Calculated properties

formula & space group & case & theory & result & expt. \\
\hline
Mg$_{2}$YLu$_{2}$In & #156 & - & r2SCAN+D3(BJ)-ATM & E$_{f}$ -0.3 eV per atom & - \\
Se & #148 & - & r2SCAN+D3(BJ)+SOC & cell volume per atom 27 Å³ per atom & volume 27.51 Å³/atom (diffraction) \\
Li$_{2}$SrPbBi$_{2}$ & #164 & - & PBEsol+D3(BJ) & reflectivity at 589 nm 63.98 %; RI at 589 nm 3.908; extinction coefficient k at 589 nm 4.394; RI at 193 nm 0.929; extinction coefficient k at 193 nm 1.953 & - \\
Hf$_{2}$Pd & #139 & - & PBEsol & cell volume per atom 19 Å³ per atom & volume 19.48 Å³/atom (diffraction) \\
Sn3GeSi6 & R3m & - & HISS & cell volume per atom 24 Å³ per atom & - \\
Al3As2Sb & Imm2 & +3% biaxial strain in the (010) plane & PBEsol & elastic strain energy 17.81 meV/atom; mean in-plane stress (negative in compression) 3.743 GPa & - \\
ZrTiSb & P4/nmm & - & PET-MAD-S 1.6 (machine-learned potential) & cell volume per atom 21 Å³ per atom & - \\
Zr$_{2}$Se & #194 & +0.5% biaxial strain in the (11-20) plane & PET-MAD-S 1.6 (machine-learned potential) & cell volume per atom 22 Å³ per atom & unstrained Zr2Se (Pnnm): volume 19.98 Å³/atom (diffraction) \\
Na2Li2CaP2 & R-3m & -2.4% uniaxial strain along [1-100] & LDA & calculated band gap 1.0 eV & - \\
Ni$_{6}$GaAs & #123 & - & rev-vdW-DF2 & cell volume per atom 11 Å³ per atom & - \\
GaAlN$_{2}$ & #123 & -1.5% uniaxial strain along [100] & AM05 & calculated smallest direct gap 2.357 eV & - \\
Cs2K2BeBi2 & R3m & - & r2SCAN & electron effective mass 0.25 m_0 & - \\